Calculated properties

PET-OMATPES (a learned potential that was trained on r2SCAN), at its own relaxed structure and not DFT's gives L12 FePd3 in Pm-3m a formation enthalpy of -0.15 eV/atom. Experimentally, it has a formation enthalpy of -63.99 kJ/mol, or -0.1658 eV/atom (high-temperature direct synthesis calorimetry).

BEEF-vdW gives AlSb in F-43m a volume per atom of 30.6 Å^3/atom. When it is measured, the volume is 28.86 Å³/atom (diffraction).

GGA-PBEsol gives cubic KO$_3$Ta in Pm$\bar{3}$m a bulk modulus K of 203 GPa. In the lab, KO3Ta (Pm-3m) shows a bulk modulus of 235 GPa (cubic perovskite, adiabatic).

BLYP predicts that rhombohedral Cr$_2$O$_3$ in R$\bar{3}$c (remark: of the electrons alone, at long wavelengths) has a refractive index (RI) of 3.07 and an optical birefringence of 0.102. Experimentally, Cr2O3 (R-3c) has a refractive index of 2.551 (visible).

BEEF-vdW, with its ensemble's spread predicts that cubic F$_2$Sr in Fm$\bar{3}$m has a formation enthalpy of -4.11 eV/atom. In the lab, it shows a formation enthalpy of -289 kcal/mol (298 K).

optB86b-vdW predicts that cubic Laves phase Rh$_2$Y has a unit-cell parameter a of 7.488 Å. Measurements on it find a = 7.459 Å (diffraction).

HSE gives pyrite FeS2 in Pa-3 a static dielectric constant ε$_0$ of 10.4. As measured, it has a static permittivity of 26.31 (infrared reflectivity oscillator fit).

GGA-PBE gives trigonal SSeZr in P3m1 a volume per atom of 27.8 Å^3/atom.

GGA-PBE predicts that orthoferrite FeO$_3$Yb in Pnma has a formation enthalpy of -2.14 eV/atom.

revPBE+D3 gives rock-salt NTi a TO phonon frequency at Γ of 556 cm^-1.

evGW0 gives monoclinic Ba$_2$O$_{15}$P$_5$Rb in Pc (at the r2SCAN geometry) a calculated E$_g$ of 9.17 eV.

HSEsol predicts that full-Heusler Ni$_2$SnTi has a volume per atom of 13.5 Å^3/atom. In the lab, it shows a volume of 14.11 Å³/atom (diffraction).

RPBE gives lawrencite (FeCl2) in R-3m a volume per atom of 27.6 Å^3/atom. When it is measured, the volume is 21.91 Å³/atom (diffraction).

rev-vdW-DF2 gives monoclinic GeK$_4$P$_4$S$_{12}$ in C2/c a formation enthalpy of -0.70 eV/atom.

r2SCAN+D3 gives GdVO4 in I41/amd a formation enthalpy of -3.26 eV/atom.

revPBE+D3 gives Sm$_{4}$GaSbS$_{9}$ in Aea2, no. 41 a volume per atom of 21.9 Å^3/atom. Experiment gives Sm4GaSbS9 (Aea2) a volume of 22.52 Å³/atom (293 K, diffraction).

BLYP gives antifluorite Na$_2$O a calculated smallest valence-to-conduction band separation at the same k-point of 2.03 eV.

HSE06 with spin-orbit coupling gives ZB InP (cell and ions relaxed in r2SCAN+rVV10) a calculated E$_g$ of 1.38 eV. In experiments on it, the band gap is 1.42 eV (zincblende, direct).

CAM-B3LYP gives P2Se5 in P21/c (on the r2SCAN+rVV10 structure) a calculated smallest valence-to-conduction band separation at the same k-point of 4.79 eV.

SCAN gives tetragonal NaO$_{10}$Te$_4$Y in P4$_2$/nbc a unit-cell parameter a of 8.959 Å and a lattice parameter c of 13.363 Å. Experimentally, it has a = 8.934, c = 13.485 Å (298 K, diffraction).

HSEsol predicts that M'-type O$_4$TaY has a volume per atom of 11.9 Å^3/atom. Measurements on O4TaY (P2/c) find a volume of 12.21 Å³/atom (diffraction).

rev-vdW-DF2 predicts that orthorhombic Cs$_4$GeP$_4$Se$_{12}$ in Pca2$_1$ has a formation enthalpy of -0.56 eV/atom.

r2SCAN0 gives CsGdHgSe3 in Cmcm (on the r2SCAN+rVV10 structure) a calculated smallest valence-to-conduction band separation at the same k-point of 3.23 eV. In experiments on it, the band gap is 2.53 eV (orthorhombic, single crystal, (001) face).

vdW-DF2 predicts that fluorite-type AuIn$_2$ has an isotropic shear modulus of 7.36 GPa, a polycrystalline Young's modulus E of 20.1 GPa, a ν (polycrystalline) of 0.370, a c$_{11}$ of 36.8 GPa, a c$_{12}$ of 20.2 GPa and a c$_{13}$ of 20.2 GPa.

r2SCAN0 gives CaGeO$_3$ perovskite in Pnma a calculated smallest valence-to-conduction band separation at the same k-point of 5.38 eV.

r²SCAN gives monoclinic Hg$_2$O$_4$S in P2/c a calculated E$_g$ of 2.33 eV.

r2SCAN0 predicts that WAl4 in Cm has a volume per atom of 15.7 Å^3/atom.

BLYP gives zircon (O$_4$SiZr) a formation enthalpy of -3.22 eV/atom. Experimentally, it has a formation enthalpy of -2031.5 kJ/mol (zircon, 298 K).

MS2 gives tetragonal SSiZr in P4/nmm a c$_{33}$ of 225 GPa, a c$_{44}$ of 93.9 GPa and a c$_{66}$ of 133 GPa.

r2SCANh predicts that hexagonal B$_2$Ti has an isotropic shear modulus of 274 GPa, a polycrystalline Young's modulus E of 614 GPa, a ν (polycrystalline) of 0.119, a c$_{11}$ of 695 GPa, a c$_{12}$ of 70.6 GPa and a c$_{13}$ of 108 GPa. Experimentally, B2Ti (P6/mmm) has a shear modulus of 263 GPa (isotropic average), a Young's modulus of 530 GPa (ceramic, 298 K, approximate, sonic velocity), a Poisson's ratio of 0.11 (298 K), a C11 of 690 GPa (single crystal), a C12 of 56.5 GPa (single crystal, 300 K, rectangular parallelepiped resonance) and a C13 of 93 GPa (single crystal, dynamic resonance).

r2SCAN+U+rVV10 gives orthorhombic Cl$_4$Cs$_2$Cu in Pnma a longitudinal sound speed of 2.68 km s⁻¹, a transverse sound velocity v$_t$ of 1.34 km s⁻¹ and a Debye temperature θ$_D$ of 140 K.

GGA-PBEsol predicts that dimorphite (As$_4$S$_3$) has a formation enthalpy of -0.07 eV/atom.